Calculations on Mo3WO8 [Immm] (at 20 GPa) with PBEsol yield a cell volume per atom of 10.3 Å^3/atom.

Calculations on the hafnium titanium nitride HfTi2N3 [P-3m1, No. 164] with PBE+rVV10L yield a computed band gap E_g of 0.00 eV.

With PBE, we obtain for the Ti-Fe-Co compound TiFe2Co [Amm2, No. 38] a largest local spin magnetic moment μ_spin of 2.290 μ_B.

With PET-MAD-S 1.6 (machine-learned potential), we obtain for Ga2Sb3P3As2 [Imm2, No. 44] (remark: without LO-TO splitting) a highest optical phonon frequency at Γ of 382 cm^-1.

Calculations on TiSiC2 [P63mc] (-4.5% uniaxial strain along [1-100]) with HSE06 yield a computed minimum direct band gap of 1.595 eV.

With r2SCAN, we obtain for the Ag-Cu-Sn compound Ag2CuSn [P2_1/m, No. 11] (+2% biaxial strain in the (001) plane) a density of states within about 0.2 eV of the Fermi energy of 0.245 states/eV per atom and an average in-plane normal stress (+ tensile, − compressive) of 1.264 GPa.

With r2SCAN, we obtain for cubic Laves phase MgZn2 (started as Fd-3m) a cell volume per atom of 16.0 Å^3/atom. In experiments on MgZn2 (P63/mmc), the volume is 16.23 Å³/atom (diffraction).

Calculations on the lithium strontium tin sulfide Li2SrSnS4 [I-42m, No. 121] (+2.4% uniaxial strain along [100], other dimensions held) with GW (G₀W₀@PBE) yield a computed band gap E_g of 3.87 eV. Experimentally, unstrained Li2SrSnS4 (tetragonal, I-42m) has a band gap of 3.1 eV.

With PBEsol, we obtain for AgBi2S3Br [P21/m] (+2.4% uniaxial strain along [100]) an a-axis length of 7.891 Å, a unit-cell edge length b of 3.962 Å, a unit cell dimension c of 10.75 Å, a mass density of 7.095 g cm⁻³, an average nearest-neighbor distance of 2.701 Å and a min. Bi–1NN distance of 2.594 Å.

Calculations on a 2D form of hafnium zirconium sulfide HfZrS4 (+2.4% uniaxial strain along a shortest lattice vector) with HSE06@PBE yield an electron affinity χ of 4.81 eV.

With LAK, we obtain for corundum-type indium sesquioxide [R-3c, No. 167] (+3.6% biaxial strain in the (0001) plane, other dimensions held) a computed minimum direct band gap of 1.475 eV. In experiments on unstrained In2O3 (cubic, Ia-3), the band gap is 2.8 eV.

Calculations on lead palladium oxide [Imma, No. 74] with AM05 yield a density of states within about 0.4 eV of the Fermi energy of 0.124 states/eV per atom.

With PET-OMat-S (machine-learned potential), we obtain for the Mn-Pt compound MnPt4 [I4/mmm, No. 139] a polycrystalline shear modulus in the Voigt-Reuss-Hill approximation of 64.05 GPa, a polycrystalline Young's modulus (Hill) of 169.9 GPa, a stiffness matrix element C11 of 283.0 GPa, a stiffness matrix element C12 of 80.05 GPa, a stiffness matrix element C13 of 132.7 GPa and a stiffness matrix element C33 of 215.2 GPa.

With MACE-MPA-0 (machine-learned potential), we obtain for Pt2Ni2SiGe3 [Pm, No. 6] a cell volume per atom of 15.0 Å^3/atom.

With PBEsol, we obtain for the cadmium zinc sulfide CdZnS2 [R3m, No. 160] a cell volume per atom of 21.8 Å^3/atom.

Calculations on Si2CGe [R3m, No. 160] with PET-OMat-S (machine-learned potential) yield a cell volume per atom of 15.3 Å^3/atom.